Simulation summary

| Compound | Space group | lab value | Method | Result |
|---|---|---|---|---|
| MoFeCl6 | P-31c | - | r2SCAN+U+rVV10 shifted to the HSE06 gap | long-wavelength refractive index 2.12; electronic dielectric constant 4.49; optical constant n at 589 nm 2.04; long-wavelength refractive-index anisotropy 0.119; birefringence Δn at 589 nm 0.211; photon energy at which the direct absorption coefficient reaches 1 μm⁻¹ 1.89 eV |
| CoCd2Na3O6 | C2/m | - | r2SCAN+U shifted to the HSE06 gap | long-wavelength refractive index 4.55; electronic dielectric constant 20.7; optical constant n at 589 nm 1.99; long-wavelength refractive-index anisotropy 4.151; birefringence Δn at 589 nm 1.416; photon energy at which the direct absorption coefficient reaches 1 μm⁻¹ 0.61 eV |
| RbNa2UCl6 | R3 | - | r2SCAN+U shifted to the HSE06 gap | long-wavelength refractive index 1.65; electronic dielectric constant 2.74; optical constant n at 589 nm 1.69; long-wavelength refractive-index anisotropy 0.004; birefringence Δn at 589 nm 0.005; V-number 24 |
| VCrCsI6 | P312 | - | r2SCAN+U+rVV10 shifted to the HSE06 gap | long-wavelength refractive index 2.08; electronic dielectric constant 4.31; optical constant n at 589 nm 1.96; long-wavelength refractive-index anisotropy 0.113; birefringence Δn at 589 nm 0.184; photon energy at which the direct absorption coefficient reaches 1 μm⁻¹ 1.66 eV |
| Bi3SmS6 | P2_1/m | - | r2SCAN+rVV10 shifted to the HSE06 gap | long-wavelength refractive index 3.11; electronic dielectric constant 9.68; optical constant n at 589 nm 3.59; long-wavelength refractive-index anisotropy 0.048; birefringence Δn at 589 nm 0.103; photon energy at which the direct absorption coefficient reaches 1 μm⁻¹ 2.16 eV |
| Sr2CmRuO6 | P2_1/c | - | r2SCAN shifted to the HSE06 gap | long-wavelength refractive index 2.54; electronic dielectric constant 6.47; optical constant n at 589 nm 2.72; long-wavelength refractive-index anisotropy 0.023; birefringence Δn at 589 nm 0.144; photon energy at which the direct absorption coefficient reaches 1 μm⁻¹ 1.72 eV |
| C15H12S4 | P2_12_12 | - | r2SCAN+rVV10 shifted to the HSE06 gap | long-wavelength refractive index 2.03; electronic dielectric constant 4.12; optical constant n at 589 nm 2.17; long-wavelength refractive-index anisotropy 0.369; birefringence Δn at 589 nm 0.465; photon energy at which the direct absorption coefficient reaches 1 μm⁻¹ 2.73 eV |
| C10H6N4O4S2 | P21/c | - | r2SCAN+rVV10 shifted to the HSE06 gap | long-wavelength refractive index 2.14; electronic dielectric constant 4.56; optical constant n at 589 nm 2.89; long-wavelength refractive-index anisotropy 0.480; birefringence Δn at 589 nm 1.683; photon energy at which the direct absorption coefficient reaches 1 μm⁻¹ 2.10 eV |
| Al2La4O9 | P2_1/c | - | r2SCAN shifted to the HSE06 gap | long-wavelength refractive index 1.86; electronic dielectric constant 3.46; optical constant n at 589 nm 1.89; long-wavelength refractive-index anisotropy 0.012; birefringence Δn at 589 nm 0.012; V-number 43 |
| C2H12Cl2N8O10Sr | P-1 | - | r2SCAN+rVV10 shifted to the HSE06 gap | long-wavelength refractive index 1.59; electronic dielectric constant 2.52; optical constant n at 589 nm 1.60; long-wavelength refractive-index anisotropy 0.064; birefringence Δn at 589 nm 0.068; V-number 64 |
| Cu2C3N3H3I2 | Cmc2_1 | - | r2SCAN shifted to the HSE06 gap | long-wavelength refractive index 2.06; electronic dielectric constant 4.26; optical constant n at 589 nm 2.27; long-wavelength refractive-index anisotropy 0.068; birefringence Δn at 589 nm 0.079; photon energy at which the direct absorption coefficient reaches 1 μm⁻¹ 2.25 eV |
| C18H8Ag3N3O3 | C2/c | - | r2SCAN+rVV10 shifted to the HSE06 gap | long-wavelength refractive index 1.98; electronic dielectric constant 3.93; optical constant n at 589 nm 2.10; long-wavelength refractive-index anisotropy 0.513; birefringence Δn at 589 nm 0.623; V-number 9.9 |
| MgPb2O5 | Cmcm | - | r2SCAN shifted to the HSE06 gap | long-wavelength refractive index 2.17; electronic dielectric constant 4.72; optical constant n at 589 nm 2.47; long-wavelength refractive-index anisotropy 0.090; birefringence Δn at 589 nm 0.084; photon energy at which the direct absorption coefficient reaches 1 μm⁻¹ 2.12 eV |
| CuBrCl | Cm | - | r2SCAN+rVV10 shifted to the HSE06 gap | long-wavelength refractive index 2.27; electronic dielectric constant 5.15; optical constant n at 589 nm 2.71; long-wavelength refractive-index anisotropy 0.828; birefringence Δn at 589 nm 1.529; photon energy at which the direct absorption coefficient reaches 1 μm⁻¹ 2.39 eV |
| C26H24Cl2CoN4O8 | P-1 | - | r2SCAN+rVV10 shifted to the HSE06 gap | long-wavelength refractive index 1.71; electronic dielectric constant 2.92; optical constant n at 589 nm 1.74; long-wavelength refractive-index anisotropy 0.221; birefringence Δn at 589 nm 0.243; V-number 27 |
| n = 3 Ruddlesden–Popper Ti3Sr4O10 | - | electronic permittivity 4.7 (powder, infrared reflectivity fit) | r2SCAN shifted to the HSE06 gap | long-wavelength refractive index 2.15; electronic dielectric constant 4.61; optical constant n at 589 nm 2.22; long-wavelength refractive-index anisotropy 0.021; birefringence Δn at 589 nm 0.022; V-number 21 |
| C12H4O2S5 | P-1 | - | r2SCAN+rVV10 shifted to the HSE06 gap | long-wavelength refractive index 2.15; electronic dielectric constant 4.60; optical constant n at 589 nm 2.46; long-wavelength refractive-index anisotropy 0.842; birefringence Δn at 589 nm 1.481; photon energy at which the direct absorption coefficient reaches 1 μm⁻¹ 2.35 eV |
| CuPH2Se4 | P1 | - | r2SCAN shifted to the HSE06 gap | long-wavelength refractive index 2.57; electronic dielectric constant 6.60; optical constant n at 589 nm 2.94; long-wavelength refractive-index anisotropy 0.153; birefringence Δn at 589 nm 0.311; photon energy at which the direct absorption coefficient reaches 1 μm⁻¹ 2.35 eV |
| InLiGe2O6 | C2/c | - | r2SCAN shifted to the HSE06 gap | long-wavelength refractive index 1.77; electronic dielectric constant 3.14; optical constant n at 589 nm 1.80; long-wavelength refractive-index anisotropy 0.016; birefringence Δn at 589 nm 0.016; V-number 42 |
| Sc5AgSe8 | F-43m | - | r2SCAN+rVV10 shifted to the HSE06 gap | long-wavelength refractive index 2.68; electronic dielectric constant 7.19; optical constant n at 589 nm 3.01; photon energy at which the direct absorption coefficient reaches 1 μm⁻¹ 2.37 eV; calculated E_onset − E_g 0.29 eV; photon energy at which the direct absorption coefficient reaches 10 μm⁻¹ 2.97 eV |
| Y(SeO3)Br | Pnma | - | r2SCAN shifted to the HSE06 gap | long-wavelength refractive index 1.84; electronic dielectric constant 3.39; optical constant n at 589 nm 1.87; long-wavelength refractive-index anisotropy 0.091; birefringence Δn at 589 nm 0.099; V-number 35 |
| KNaS3 | Cmc21 | - | r2SCAN+rVV10 shifted to the HSE06 gap | long-wavelength refractive index 2.02; electronic dielectric constant 4.06; optical constant n at 589 nm 2.14; long-wavelength refractive-index anisotropy 0.463; birefringence Δn at 589 nm 0.580; photon energy at which the direct absorption coefficient reaches 1 μm⁻¹ 2.47 eV |
| Rb4FrI5 | R-3m | - | r2SCAN shifted to the HSE06 gap with spin–orbit coupling | long-wavelength refractive index 1.71; electronic dielectric constant 2.91; optical constant n at 589 nm 1.75; long-wavelength refractive-index anisotropy 0.003; birefringence Δn at 589 nm 0.004; V-number 26 |
| C12H36AgBiI12N4 | P-1 | - | r2SCAN+rVV10 shifted to the HSE06 gap | long-wavelength refractive index 2.06; electronic dielectric constant 4.23; optical constant n at 589 nm 2.20; long-wavelength refractive-index anisotropy 0.096; birefringence Δn at 589 nm 0.115; V-number 8.1 |
| CuC5NH5Cl3 | P-1 | - | r2SCAN+rVV10 shifted to the HSE06 gap | long-wavelength refractive index 1.92; electronic dielectric constant 3.70; optical constant n at 589 nm 2.02; long-wavelength refractive-index anisotropy 0.428; birefringence Δn at 589 nm 0.550; photon energy at which the direct absorption coefficient reaches 1 μm⁻¹ 2.71 eV |
| Gd6IrCl10 | P-1 | - | r2SCAN+rVV10 shifted to the HSE06 gap | long-wavelength refractive index 2.59; electronic dielectric constant 6.72; optical constant n at 589 nm 2.29; long-wavelength refractive-index anisotropy 0.365; birefringence Δn at 589 nm 0.313; photon energy at which the direct absorption coefficient reaches 1 μm⁻¹ 0.68 eV |
| Sc2O7Te2 | C2/c | - | r2SCAN shifted to the HSE06 gap | long-wavelength refractive index 1.99; electronic dielectric constant 3.95; optical constant n at 589 nm 2.04; long-wavelength refractive-index anisotropy 0.044; birefringence Δn at 589 nm 0.046; V-number 28 |
| Na4Ga3Ge3O12Cl | P-43n | - | r2SCAN shifted to the HSE06 gap | long-wavelength refractive index 1.56; electronic dielectric constant 2.44; optical constant n at 589 nm 1.58; V-number 47; photon energy at which the direct absorption coefficient reaches 1 μm⁻¹ 5.69 eV; calculated E_onset − E_g 0.23 eV |
| CeTlI4 | C2/m | - | r2SCAN+rVV10 shifted to the HSE06 gap | long-wavelength refractive index 1.99; electronic dielectric constant 3.96; optical constant n at 589 nm 2.05; long-wavelength refractive-index anisotropy 0.090; birefringence Δn at 589 nm 0.104; V-number 23 |
| BiSb3Te6 | P2_1/m | - | r2SCAN shifted to the HSE06 gap with spin–orbit coupling | long-wavelength refractive index 5.24; electronic dielectric constant 27.5; optical constant n at 589 nm 4.74; long-wavelength refractive-index anisotropy 1.203; birefringence Δn at 589 nm 0.340; photon energy at which the direct absorption coefficient reaches 1 μm⁻¹ 0.44 eV |
| Hf2CrNaF11 | P-1 | - | r2SCAN+U shifted to the HSE06 gap | long-wavelength refractive index 1.46; electronic dielectric constant 2.14; optical constant n at 589 nm 1.47; long-wavelength refractive-index anisotropy 0.024; birefringence Δn at 589 nm 0.026; V-number 81 |
| ScLi2SbSe4 | P2/m | - | r2SCAN shifted to the HSE06 gap | long-wavelength refractive index 3.10; electronic dielectric constant 9.62; optical constant n at 589 nm 3.83; long-wavelength refractive-index anisotropy 0.379; birefringence Δn at 589 nm 1.025; photon energy at which the direct absorption coefficient reaches 1 μm⁻¹ 2.15 eV |